First-principles data

Formula, Space group, System, measured, Functional, Remark, Workfunction [eV]
PtNiGe2, "Pmc21, #26", "(010) surface plane, 5.9 Å film", -, LDA, -, 5.0
platinum (Pt), "Fm-3m, #225", "(001) surface plane, 15.9 Å film", "Pt (fcc, Fm-3m): work function 5.65 eV (polycrystal)", PBE, -, 5.7
lithium nickel oxide (LiNiO2), "I41/amd, #141", "(001) surface plane, 6.3 Å film", -, PBE, -, 4.9
L12 Pd3Sn, "Pm-3m, #221", "(111) surface plane, 13.8 Å film", -, r²SCAN, -, 4.8
1T-lithium titanium disulfide, "P-3m1, #164", "(10-10) surface plane, 14.7 Å film", -, PBE, -, 4.6
bcc indium, -, "(111) surface plane, 18.7 Å film", In (I4/mmm): work function 4.12 eV, PBE, -, 3.7
Ta2MoCo, "Fm-3m, #225", "(110) surface plane, 6.7 Å film", -, rev-vdW-DF2, -, 4.8
ScVSi4, -, "film with its surfaces parallel to the (110) planes, about 8 Å thick (on the ordered crystal's own axes), with Mg for the outermost Sc", -, r²SCAN, "doubtful: the cells may differ in a second way, such as a distortion that only some of them made, so their differences needn't come from the stated change", 4.4
CoPt2Cu, "Pmmm, #47", "(110) surface plane, 6.5 Å film", -, revPBE, -, 4.9
delta′-NbN, P63/mmc, "(10-10) surface, 5.2 Å film", NbN (phase not stated): work function 3.92 eV, LDA, -, 3.3
TaMoS4, "Cm, #8", "two-dimensional crystal, 1 layer", -, optB88-vdW, -, 6.2
In2NSb, "R3m, #160", "(11-20) surface plane, 7.8 Å film", -, PBE, -, 4.0
L11 CoPt, -, "(11-20) surface plane, 5.3 Å film", -, PBEsol, -, 5.0
Cu2Sb-type MnAlGe, P4/nmm, "(100) surface, 3.8 Å film", -, LDA, -, 4.4
GeSiCSn, P3m1, "(11-20) surface, 5.6 Å film", -, PBE+D3, -, 4.8
MoRuSi, "F-43m, #216", "(110) surface plane, 4.1 Å film", -, LDA, -, 4.5